DFT results

crystal	space group	case	functional	remark	result	experiment
beta′-MoO₃	P2₁/c	-	r2SCAN+rVV10	-	formation enthalpy -2.09 eV atom⁻¹	MoO3 (Pnma): formation enthalpy -745.3 kJ/mol (298 K, Kubaschewski thermochemical tables)
tetragonal SrCaSb(100) surface	I4/mmm	thickness t = 9.7 Å	TASK	-	calculated direct band gap 0.418 eV	-
CoSe2	-	(100) film, about 9 Å thick, with Te for the outermost Se	PBEsol	-	density of states N(E) averaged over approximately EF ± 0.2 eV 0.585 states/eV per atom	-
orthorhombic TiV₂Mn(100) surface	Immm	thickness t = 4.4 Å	LDA	doubtful	magnetic moment 0.52 μB/atom	-
Zr4GeC2S	P-6m2	-	r²SCAN	-	density of states N(E) averaged over approximately EF ± 0.2 eV 0.360 states/eV per atom	-
tetragonal Ti₂Ir₂Co₂ZnGa	P-4m2	Mn at the Ti position (site 2 of 2), substitution level 1/8	PBEsol	-	density of states N(E) averaged over approximately EF ± 0.4 eV 0.440 states/eV per atom; spin polarization near the Fermi level 43.37 %; total spin magnetic moment of the cell 7.218 Bohr magnetons; maximum site-projected spin moment 3.029 Bohr magnetons	-
trigonal BaSbAs(11-20) surface	P3m1	thickness t = 14.4 Å	rev-vdW-DF2	-	vacuum work function 3.48 eV	-
tetragonal Mg₂PdH₄	I4/mmm	-	SevenNet-0 (machine-learned potential)	-	average volume per atom 9.0 Å3/atom	-
tetragonal SrRhGe₃	I4mm	neutral Ge vacancy (4-fold site), 25 atoms per supercell	LDA	-	density of states N(E) averaged over approximately EF ± 0.4 eV 0.436 states/eV per atom	-
orthorhombic CaSn₂Bi₂	Cmcm	neutral Bi vacancy (next to 4 Bi, 4 Ca and 4 Sn), 30 atoms per supercell	HSE06	-	density of states N(E) averaged over approximately EF ± 0.4 eV 0.404 states/eV per atom	-
TaSn2Pt2Se10	P-3m1	neutral Ta-on-Pt antisite, 45-atom cell, from the pure elements	r²SCAN	doubtful: it includes the strain energy of another functional's geometry	ΔEf -0.36 eV	-
monoclinic Rb₂SnZn₂Te₄	C2/m	-	PBEsol	-	softest optical mode frequency at q = 0 (negative if unstable) 40.05 cm^-1	-
monoclinic InGa₃Al₄As₈	Pm	neutral As antisite on the Ga site (site 2 of 3), 32-atom supercell, referenced to the pure elements	HSE06	doubtful: it includes the strain energy of another functional's geometry	ΔEf 2.34 eV	-
Ir2Si	Pnma	Cu substituting for Si, 25% Cu	PBEsol	-	density of states N(E) averaged over approximately EF ± 0.4 eV 0.615 states/eV per atom	-
rhombohedral PtAgF₆	R-3	neutral Ag antisite on the Pt site, 32-atom supercell, referenced to the pure elements	PBEsol	-	ΔEf 1.71 eV	-
rhombohedral Au₂SnSb(11-20) surface	R3m	thickness t = 6.2 Å	HISS+SOC	-	density of states N(E) averaged over approximately EF ± 0.2 eV 0.367 states/eV per atom	-
orthorhombic SnSiGe₂	Pmc2₁	-	HISS	-	calculated energy band gap 0.69 eV	-
tetragonal Y₂Sc₂Cu₄O₄Te₃Se	I4mm	-	r²SCAN	doubtful: the cell and its end members may not have kept one structure	energy of mixing ΔE_mix (reference states: YScCu₂O₂Se₂ and YScCu₂O₂Te₂, both in space group P4mm) 8.875 meV/atom	-
rhombohedral TaMo₇	R-3m	-	HSE06	doubtful: it includes the strain energy of another functional's geometry	formation enthalpy -0.07 eV atom⁻¹	-
hexagonal MgPbSSe	P-6m2	Te at the S position (next to 6 Mg), substitution level 1/8	r²SCAN	-	energy of substitution 1.06 eV	-
4Hb-TaS2	P63/mmc	Te substituting for Ta (site 1 of 2), 25% Te	rMGGAC	-	density of states N(E) averaged over approximately EF ± 0.4 eV 0.470 states/eV per atom	-
tetragonal LaZr₂Ga₂(100) surface	I4/mmm	thickness t = 6.4 Å	HSE06	doubtful: it includes the strain energy of another functional's geometry	surface energy γ 1.51 J m⁻²	-
Zr2Ti3N5	Immm	-	HSE06	-	density of states N(E) averaged over approximately EF ± 0.4 eV 0.341 states/eV per atom	-
CaCo2Sn2	I4/mmm	-	PBEsol+SOC	-	density of states N(E) averaged over approximately EF ± 0.2 eV 0.659 states/eV per atom	-